* sulfur (space group Pm-3m): GGA-PBEsol bulk modulus B0 98 GPa; vs experiment: S (Fddd): bulk modulus 7.8 GPa (298 K)
* Hf3N7Nb2Ta2 (space group R3m): GGA-PBE calculated bandgap energy 0.00 eV
* cubic perovskite cesium calcium fluoride, +3% biaxial strain in the (001) plane: LDA effective mass of electrons 0.45 m_e
* bcc iron: GGA-PBE bulk modulus B0 197 GPa; vs experiment: bulk modulus 168 GPa (α, 300 K)
* LiS2Y (space group R-3m): GGA-PBEsol average volume per atom 19.6 Å^3/atom
* dicobalt silicide (space group P63/mmc), at 3 GPa: WC average DOS within approximately ±0.2 eV of the Fermi level 0.906 states/eV per atom
* BaCaO6Ti2 (space group Fm-3m), +1.5% biaxial strain in the (111) plane: r²SCAN E_strain 6.485 meV/atom, direction-averaged in-plane stress σip (positive for tension) 5.598 GPa
* alpha-cristobalite silica (space group P41212), -1.2% uniaxial strain along [100]: GGA-PBEsol lattice constant c 7.020 angstrom, mass per unit volume 2.259 g/cm3, average nearest-neighbor distance 1.620 angstrom, minimum first-shell coordination distance d_min of Si 1.620 angstrom, first-shell Si bond distance (max.) 1.621 angstrom, average transverse strain -0.101 %; vs experiment: unstrained SiO2 (low cristobalite, P41212): density 2.3 g/cm³ (296 K); unstrained SiO2 (α cristobalite, P41212): a = 4.97, c = 6.92 Å
* wurtzite cadmium sulfide (space group P63mc), -2% uniaxial strain along [11-20]: Stillinger-Weber (force field) E_strain 3.355 meV/atom, uniaxial tensile stress (negative in compression) -2.178 GPa
* AlGa3P4 (space group Cm), +2% biaxial strain in the (010) plane: SevenNet-0 (machine-learned potential) average volume per atom 21.3 Å^3/atom
* HgCl (space group I4/mmm), +1% biaxial strain in the (100) plane: rev-vdW-DF2 average volume per atom 27.6 Å^3/atom; vs experiment: unstrained HgCl (I4/mmm): volume 27.35 Å³/atom (diffraction)
* Ge3Si (space group P3m1), -4.5% biaxial strain in the (0001) plane: B3PW91 calculated bandgap energy 0.94 eV
* 4H-germanium, started as P63/mmc: PET-MAD-S 1.6 (machine-learned potential) stiffness matrix element C44 30.53 GPa, polycrystalline Poisson's ratio ν (Hill average) 0.246, Vickers hardness (empirical model) 5.512 GPa, longitudinal sound velocity vl (polycrystalline) 4.546 km s⁻¹, polycrystalline shear wave velocity 2.639 km s⁻¹, θD from the mean sound velocity 306.5 K; vs experiment: Ge (Fd-3m): microindentation hardness 800 kgf/mm² (single crystal), longitudinal speed of sound 5400 m/s, or 5.4 km/s (low frequency), transverse speed of sound 3.26 km/s; Ge (diamond, Fd-3m): Poisson's ratio 0.27 (300 K); Ge (phase not stated): Debye temperature 374 K (low temperature limit)
* HfNbO4 (space group Cmmm): LDA (remark: doubtful: it includes the strain energy of another functional's geometry) ΔEf -3.31 eV per atom
* Sc2ZrO5 (space group Cmc21): GGA-PBEsol ΔEf -3.60 eV per atom
* Al2GaInOS5 (space group P1), -1.5% biaxial strain in the (001) plane: HSE calculated bandgap energy 2.60 eV
* O12Sb3Sr5 (space group P-1): GGA-PBE lattice parameter a 5.896 angstrom, unit-cell edge length b 5.987 angstrom, lattice constant c 8.392 angstrom, mass per unit volume 5.579 g/cm3, average nearest-neighbor distance 2.147 angstrom, minimum first-shell coordination distance d_min of Sr 2.387 angstrom
* Si7Sn (space group P-43m): GGA-PBEsol bulk modulus B0 84 GPa
* monoclinic dicopper tin trisulfide, +2% biaxial strain in the (001) plane, other dimensions held: PET-OMat-S (machine-learned potential) E_strain 7.383 meV/atom, direction-averaged in-plane stress σip (positive for tension) 2.764 GPa
* Bi2Sr2CaCu2O8 (space group I4/mmm): LDA average volume per atom 13.5 Å^3/atom
* SiSn (space group Pmma), +0.75% biaxial strain in the (001) plane: GGA-PBE (remark: without LO-TO splitting) top zone-centre optical mode 378 cm⁻¹
* W3SnSSe7 (space group P3m1): PBE+D3(BJ) calculated bandgap energy 0.00 eV
* K2Se3Sn (space group P-1): GGA-PBEsol effective mass of electrons 0.33 m_e
* O8ScTa2Y (space group P2), +1.5% uniaxial strain along [100]: GGA-PBEsol orientationally averaged effective hole mass (harmonic average) 1.918 m_e
* Cs2IBr (space group Fm-3m), +1.6% biaxial strain in the (001) plane: GGA-PBE (remark: without LO-TO splitting) top zone-centre optical mode 59 cm⁻¹
* OPb6Te5 (space group C2/m): GGA-PBE mass per unit volume 7.920 g/cm3, average nearest-neighbor distance 2.953 angstrom, lattice parameter a 23.45 angstrom, unit-cell edge length b 4.559 angstrom, lattice constant c 7.842 angstrom, ∠(a, c) of the conventional cell 108.4 deg
* CuAl2-type NiTa2: r²SCAN mass per unit volume 15.03 g/cm3, average nearest-neighbor distance 2.558 angstrom, lattice parameter a 6.195 angstrom, lattice constant c 4.843 angstrom, mean distance d_avg of the 15 nearest atoms from the Ta site 2.984 angstrom; vs experiment: a = 6.216, c = 4.872 Å (diffraction)
* AlFe2W (space group Fm-3m): MACE-MPA-0 (machine-learned potential) (remark: not the ground state) average volume per atom 12.4 Å^3/atom
* Nb2S5 (space group Pmmn): rev-vdW-DF2 effective mass of electrons 0.61 m_e
* AlGa2O6Sc (space group R3), -0.75% biaxial strain in the (0001) plane: GGA-PBEsol lattice parameter a 5.004 angstrom, lattice constant c 13.49 angstrom, mass per unit volume 5.234 g/cm3, average nearest-neighbor distance 1.916 angstrom, minimum first-shell coordination distance d_min of Ga 1.916 angstrom, first-shell Ga bond distance (max.) 2.086 angstrom
* HfO8Si2Zr (space group I-4m2), -1% biaxial strain in the (110) plane: MACE-MPA-0 (machine-learned potential) E_strain 2.315 meV/atom, direction-averaged in-plane stress σip (positive for tension) -3.304 GPa
* titanium orthosilicate (space group Cmmm), +0.8% uniaxial strain along [100]: MACE-MPA-0 (machine-learned potential) E_strain 0.751 meV/atom, uniaxial tensile stress (negative in compression) 3.239 GPa